Simulation summary

Compound	Space group	Case	Theory	Result	lab value
CuBe3AlO5	P63mc	-	r2SCAN+U	atomic volume 8.0 A^3/atom	-
RbNa₂Y₃Hg₆	P4/nmm	-	r2SCAN+rVV10	atomic volume 25.7 A^3/atom	-
Pt₂Zn	Pmma	-	r2SCAN	magnetic moment per atom 0.00 μB/atom	-
Li₃MgBeAl₇Sb₄Te₈	P1	(100)-oriented surface	r2SCAN+rVV10	specific surface energy 0.52 J/m2	-
TlGa2(BO3)3	C2/c	-	r2SCAN+rVV10	electron DOS mass 0.61 m₀; m*_DOS,h 12.48 m₀; minimum interband spacing to the next-higher band over near-edge electron states 0.67 eV; electron effective mass in the lightest direction 0.50 m₀; heaviest principal electron mass 0.98 m₀; splitting between the spin-up and spin-down conduction band minima 0.00 eV	-
Li₇AgCo₈C₃₂O₃₂	Cm	(111)-oriented surface, spin polarization neglected	r2SCAN	specific surface energy 0.15 J/m2	-
Ge₄Se₃S	P1̄	-	DD-RSH-CAM with spin-orbit coupling	computed E_gap 1.39 eV	GeS0.25Se0.75 (alloy, Pnma): band gap = 1.27 eV (nanostructure, diffuse reflectance)
Ba₃(CN₂)₂Te	Pnnm	-	HSE06	computed E_gap 3.14 eV	-